Simulation summary

According to DFT-PBE, h-BN (space group P6_3/mmc) has a computed band gap of 3.50 eV. In experiments on it, the optical gap is 5.9 eV (hexagonal (hBN), electron energy loss spectroscopy).

At the SevenNet-0 (machine-learned potential) level, CrVO4-type TiSiO4 shows a formation energy of -2.83 eV/atom.

According to WC, Rb2MnTe2 (rubidium manganese telluride) (space group Ibam) (at a pressure of 8 GPa) has a largest spin moment on one atom of 4.056 μB.

At the MACE-MPA-0 (machine-learned potential) level, MoTaN2 (molybdenum tantalum nitride) (space group P6_3/mmc) shows a formation energy of -0.69 eV/atom.

According to optB88-vdW, Zr2FePd3 (space group R-3m) has a volume of 16.9 Å³/atom.

According to DFT-PBE, InGa2Al3N6 (indium gallium aluminum nitride) (space group P31m) has a lattice constant a of 5.593 Å, a lattice constant c of 5.239 Å, a density of 4.906 g/cm³ and a mean distance to the nearest neighbour of 1.938 Å.

According to DFT-PBE, TiNbGe2Si2 (space group C2) (-1.6% isotropic strain within the (100) plane) has a density of states within about 0.2 eV of the Fermi level of 0.283 states/eV per atom, an energy relative to the unstrained cell of 8.602 meV/atom and a mean in-plane stress, positive in tension of -5.636 GPa.

According to DFT-PBEsol, γ-MoC has a lowest optical phonon at the zone centre (negative if imaginary) of 550.9 cm⁻¹.

According to DFT (LDA), intermetallic Fe3IrPt3Ni (space group P2/m) has a density of states within about 0.2 eV of the Fermi level of 0.820 states/eV per atom, a spin polarisation near the Fermi level of -24.85 % and a largest spin moment on one atom of 2.881 μB.

According to PET-OMAD-S (machine-learned potential), a 2D sheet of LiAlI4 (lithium aluminum iodide) has a formation energy of -0.96 eV/atom.

According to mBJ, SrPbTi2O6 (space group Pmm2) (remark: doubtful) has a hole mass (harmonic mean over directions) of 1.642 m_e.

At the optB88-vdW level, Pb2Bi2Te5 (lead bismuth telluride) (space group P-3m1) shows a volume of 37.5 Å³/atom.

According to DFT-PBE, VF2 (space group P42/mnm) (-0.5% biaxial strain in the (001) plane) has a magnetic moment of 1.00 μB/atom.

According to WC, Pt2Ni2SiGe3 (space group Pm) (remark: doubtful: it includes the strain energy of another functional's geometry) has a formation energy of -0.49 eV/atom.

At the DFT-PBEsol level, intermetallic TiSn (space group P6_3mc) shows a density of 5.927 g/cm³, a mean distance to the nearest neighbour of 2.699 Å, a lattice constant a of 4.468 Å, a lattice constant c of 10.80 Å and a mean distance from the Ti site to its 4 nearest neighbours of 2.777 Å.

At the DFT-PBE level, ZrWC2 (zirconium tungsten carbide) (space group P-6m2) shows a resistivity times mean free path, ρλ (mean over directions) of 25.77 10⁻¹⁶ Ω m², a resistivity times mean free path, ρλ (in the basal plane) of 37.73 10⁻¹⁶ Ω m², a resistivity times mean free path, ρλ (along c) of 15.77 10⁻¹⁶ Ω m², a Poisson's ratio (Hill average) of 0.280, a longitudinal speed of sound in a polycrystal of 6.726 km/s and a transverse speed of sound in a polycrystal of 3.720 km/s.